| Formula | Symmetry | Case | observed | Functional | Remark | Result |
|---|---|---|---|---|---|---|
| In5GaAlN7 | R3m | -0.5% uniaxial strain along [0001] | - | DFT-r2SCAN | - | ΔE vs. the undeformed cell 0.394 meV/atom; longitudinal stress in uniaxial tension (+) or compression (−) -1.920 GPa |
| chalcopyrite CdSiAs2 | No. 122 | +2% uniaxial strain along [001] | - | DFT-PBEsol | - | effective mass of electrons 0.05 m_0 |
| SmFeSi | No. 129 | - | - | PBEsol+U | - | density of states within about 0.2 eV of the Fermi energy 0.880 states/eV per atom; electron spin polarization in an energy window around EF 33.93 %; maximum atom-resolved spin moment 5.700 μ_B |
| C7H5IO2 | P21 | at 3 GPa | - | rVV10 | doubtful | effective mass of electrons 2.02 m_0 |
| Ga2Al4P3Sb3 | P-4m2 | P-4m2 order with 44% unlike pairs | - | PET-MAD-S 1.6 (machine-learned potential) | - | V/N 24.6 Å3/atom |
| NiAgGa4 | P4/mmm | -3% uniaxial strain along [001] | - | DFT-r2SCAN | - | V/N 16.7 Å3/atom |
| Y4Ag3Zn | No. 123 | - | - | PET-MAD-S 1.6 (machine-learned potential) | without LO-TO splitting | highest-frequency Γ mode without LO–TO splitting 157 cm⁻¹ |
| KCuC2 | No. 123 | - | - | DFT-PBEsol | - | computed electronic band gap 1.67 eV |
| MgZn2HgSTe3 | No. 6 | - | - | DFT-PBEsol | - | ΔHf -0.48 eV/atom |
| Fe2BC3 | No. 42 | on the lattice of Ru2BC3 | - | SCAN+rVV10 | - | density of states within about 0.4 eV of the Fermi energy 0.433 states/eV per atom; electron spin polarization in an energy window around EF -69.45 %; maximum atom-resolved spin moment 2.843 μ_B |
| C32H30O8S2 | No. 2 | - | - | rVV10 | doubtful: the k-points may have missed a band edge, or a crossing of bands | effective mass of electrons 4.13 m_0 |
| LaPtSbO6 | No. 149 | -1.6% biaxial strain in the (10-10) plane | - | DFT-r2SCAN | - | V/N 13.7 Å3/atom |
| GaAl3BN5 | No. 8 | - | - | v2-sregTM | - | effective mass of electrons 0.40 m_0 |
| SrMgCoGa2 | P4/mmm | spins ferromagnetic | - | DFT-PBEsol | - | V/N 20.2 Å3/atom |
| ZrSnPt3Se10 | No. 156 | +1.6% biaxial strain in the (0001) plane | - | r2SCAN+D3(BJ) | - | a 3.815 Å; c 27.44 Å; mass density 7.609 g cm⁻³; mean distance to the closest neighbouring atom 2.600 Å; shortest bond length from Zr to its first coordination sphere 2.694 Å; longest Zr bond length in the first coordination shell 2.701 Å |
| Cd3HgZn4S8 | No. 160 | - | - | Stillinger-Weber (force field) | - | elastic stiffness constant C44 28.75 GPa; isotropic Poisson ratio (VRH) 0.309; speed of sound (longitudinal, polycrystalline) 5.082 km s⁻¹; isotropic aggregate VS 2.671 km s⁻¹; ΘD (elastic) 316.4 K |
| MnFe6Ni7 | No. 123 | - | - | DFT-r2SCAN | - | computed electronic band gap 0.00 eV |
| SnSb4Se7 | No. 164 | - | - | rev-vdW-DF2 | - | computed electronic band gap 0.00 eV |
| La2STeH2 | No. 164 | - | - | DFT-r2SCAN | - | ΔHf -1.67 eV/atom |
| Cs2TiI3Cl3 | No. 42 | - | - | SevenNet-l3i5+D3(BJ) (machine-learned potential) | - | ΔHf -1.70 eV/atom |
| α-PbO | No. 129 | +2% uniaxial strain along [110], other dimensions held | unstrained PbO (litharge (α, tetragonal), P4/nmm): band gap 1.9 eV | rVV10 | - | computed electronic band gap 1.28 eV |
| C10H8Cl2CuI2N2 | No. 2 | +0.5% uniaxial strain along [100] | - | DFT-r2SCAN | - | directional harmonic mean hole mass ⟨1/mh*⟩⁻¹ 1.913 m_0; maximum atom-resolved spin moment 0.596 μ_B |
| LiTiPt6 | No. 123 | - | - | rMS-RPBEl | doubtful: it includes the strain energy of another functional's geometry | ΔHf -0.71 eV/atom |
| Fe3Ni2 | No. 139 | - | - | DFT-PBEsol | doubtful | electron spin polarization in an energy window around EF -28.22 % |
| Zr8W | No. 139 | +0.5% biaxial strain in the (001) plane | - | DFT-HSE06 | - | computed electronic band gap 0.00 eV |
| B2 RuAl | - | +0.8% biaxial strain in the (110) plane | unstrained RuAl (Pm-3m): band gap 0 eV (metallic, no gap) | DFT (LDA) | - | computed electronic band gap 0.00 eV |
| AuRhO2 | No. 194 | - | - | r2SCANh | - | computed electronic band gap 1.45 eV |
| TiMn | No. 129 | - | - | BEEF-vdW | doubtful: it relaxed to a cell whose proportions differ from the given one's by over 8% | V/N 13.6 Å3/atom |
| Ag2Tl | No. 63 | - | - | r2SCAN+SOC | - | density of states within about 0.2 eV of the Fermi energy 0.278 states/eV per atom |
| Hf4FeCu3 | No. 47 | +2.4% biaxial strain in the (001) plane | - | DFT-PBEsol | - | a 3.188 Å; b-axis length 4.640 Å; c 8.816 Å; mass density 12.23 g cm⁻³; mean distance to the closest neighbouring atom 2.693 Å; shortest bond length from Cu to its first coordination sphere 2.702 Å |
| Au5PbGe | P4/mmm | - | - | DFT (LDA) | - | ΔHf 0.03 eV/atom |
| C6H6FNO | P21 | - | - | HISS+SOC | - | computed electronic band gap 5.36 eV |